CePdP (P63/mmc): theory against experiment

Lattice constant c
- experiment: 7.81 Å
- calculated, DFT-PBEsol: 7.756 Å

Lattice constant a
- experiment: 4.248 Å (Ni2In type)
- calculated, DFT-PBEsol: 4.148 Å